According to r2SCAN, a (010) film of Y3Sc2InN6 (about 7 Å thick ({110} on the underlying tetragonal axes), with La for the outermost Y) has a calculated minimum direct energy gap of 0.625 eV.
At the HSE06@PBE level, the zinc blende Si0.5Ge0.5 (110) surface (13.8 Å layer with hydrogen surface passivation) shows a calculated minimum direct energy gap of 1.507 eV.
At the HSE03 level, the monoclinic dicopper tin trisulfide (010) surface (film 17.1 angstroms in thickness) shows a calculated minimum direct energy gap of 0.652 eV.
According to PBEsol, the ordered GaP0.4As0.6 (100) surface [Imm2, orthorhombic] (film 5.9 angstroms in thickness) has a calculated minimum direct energy gap of 0.451 eV. In the lab, bulk GaP0.4As0.6 (alloy, F-43m) shows a band gap of 1.91 eV (300 K).